Calculated properties

[DFT-r2SCAN] MgZn2SSe2 (space group No. 36) (remark: doubtful: it includes the strain energy of another functional's geometry): heat of formation = -1.10 eV atom⁻¹
[PET-MAD-S 1.6 (machine-learned potential)] Ti2Ge (space group No. 140): atomic volume = 16.2 Å3/atom
[DFT-r2SCAN] Au2AlGaSSe3 (space group P1) (remark: doubtful: two programs disagree under PBEsol): electron band mass = 0.31 m_0
[DFT-r2SCAN] V2TaC2 (space group No. 15): atomic volume = 11.1 Å3/atom
[DFT-r2SCAN] palladium monotelluride (space group No. 186): bulk modulus K = 52 GPa
[LAK] LaNiRuSn2 (space group No. 129): near-Fermi-level density of states (DOS, window half-width ≈ 0.2 eV) = 0.524 states/eV per atom
[DFT-PBEsol] La4Cu4As3P (space group No. 44), under 6 GPa: atomic volume = 19.3 Å3/atom
[DFT-PBEsol] Co2Ag2Rh3 (space group No. 8): atomic volume = 13.6 Å3/atom
[DFT-r2SCAN] IrCu4Ag4 (space group I4/mmm): crystal density = 11.27 g/cm³, mean nearest-neighbour distance = 2.600 Å, a-axis lattice constant = 7.987 Å, cell length c = 4.053 Å, avg. NN distance at the Ir site (12 neighbors) = 2.771 Å
[AM05] UCu2Si2 (space group No. 129): near-Fermi-level density of states (DOS, window half-width ≈ 0.2 eV) = 1.672 states/eV per atom, spin polarization around the Fermi energy = 78.95 %, largest single-site spin moment (m_max) = 1.933 μ_B; vs observed: UCu2Si2 (I4/mmm): ordered moment 2 μB (for U, neutron powder diffraction)
[DFT-HSE06] Al5Sb3As2 (space group No. 5) (remark: doubtful): electron band mass = 0.33 m_0
[DFT-PBEsol] Cu3Pd3C2 (space group No. 155): heat of formation = 0.35 eV atom⁻¹
[WC] Mg2TiAl (space group No. 123): near-Fermi-level density of states (DOS, window half-width ≈ 0.2 eV) = 0.584 states/eV per atom, average vF = 3.735 10⁵ m/s
[vdW-DF-cx] ZrTiNi2Si2 (space group P-4m2) (remark: doubtful): reciprocal of the direction-averaged inverse hole effective mass = 1.022 m_0
[AM05] K2SiAsP (space group No. 46): calculated Eg = 1.10 eV
[evGW0@PBEsol] monoclinic yttrium sesquioxide (space group No. 12), +3% biaxial strain parallel to (010): calculated minimum vertical band gap = 5.831 eV; vs observed: unstrained Y2O3 (bixbyite, Ia-3): band gap 5.5 eV
[DFT-HSE06] Ca2Au2AsSb (space group No. 156), +1% biaxial strain parallel to (0001): calculated Eg = 0.00 eV
[DFT (LDA)] B20 manganese monogermanide, uniaxial strain ε = -3% along [001]: near-Fermi-level density of states (DOS, window half-width ≈ 0.2 eV) = 0.524 states/eV per atom, spin polarization around the Fermi energy = -2.71 %, largest single-site spin moment (m_max) = 2.192 μ_B; vs observed: unstrained MnGe (B20 cubic, P213): ordered moment 1.83 μB (for Mn, 10 K, neutron powder diffraction)
[DFT-r2SCAN] Mn4Fe2PbSn (space group No. 115) (remark: not the ground state; doubtful: it includes the strain energy of another functional's geometry): heat of formation = 0.27 eV atom⁻¹
[DFT-HSE06] Cd2ZnSSe2 (space group No. 36): calculated Eg = 1.99 eV
[HSE06+D3(BJ)] C4H8N10O8 (space group No. 2), +0.8% biaxial strain parallel to (010): calculated Eg = 3.71 eV
[PET-OMat-S (machine-learned potential)] Mo3Pt5 (space group P4/mmm): C44 = 114.9 GPa, ν (Hill average) = 0.312, polycrystalline longitudinal sound velocity = 4.737 km s⁻¹, S-wave velocity of the polycrystalline material = 2.477 km s⁻¹, θD^el = 331.3 K
[DFT-PBEsol] Cu3PtZn (space group No. 15): lowest zone-center optical phonon frequency (negative if imaginary) = 53.90 cm^-1
[DFT-PBEsol] thallium(I) hexafluoroantimonate (space group No. 148), using the TlUF6 cell parameters: electron band mass = 1.00 m_0
[PET-OMAD-S (machine-learned potential)] CuCdHgGaTe4 (space group No. 82) (remark: without LO-TO splitting): highest-frequency Γ mode without LO–TO splitting = 189 cm^-1
[MACE-MPA-0 (machine-learned potential)] PbBi2O4 (space group C2/m): lowest zone-center optical phonon frequency (negative if imaginary) = -54.40 cm^-1
[PET-OMat-S (machine-learned potential)] Mg3ZnHf4Co6 (space group Pm): atomic volume = 16.0 Å3/atom
[SCAN] Ti3Pt2NiSi3 (space group No. 44) (remark: doubtful: it includes the strain energy of another functional's geometry): heat of formation = -1.08 eV atom⁻¹
[DFT-PBEsol] A15 trichromium silicide, +1% biaxial strain parallel to (001): near-Fermi-level density of states (DOS, window half-width ≈ 0.2 eV) = 0.704 states/eV per atom, strain energy per atom = 3.433 meV atom⁻¹, half-trace of the in-plane stress tensor (compression negative) = 5.528 GPa
[DFT-PBEsol] Ba3As2P (space group No. 189) (remark: doubtful: the gap is so narrow that the bands may be inverted): electron band mass = 0.25 m_0
[DFT-PBEsol] Lu2Mo2C3 (space group No. 12): near-Fermi-level density of states (DOS, window half-width ≈ 0.2 eV) = 0.297 states/eV per atom
[DFT-r2SCAN] Sn2C13Si (space group No. 156): near-Fermi-level density of states (DOS, window half-width ≈ 0.4 eV) = 0.131 states/eV per atom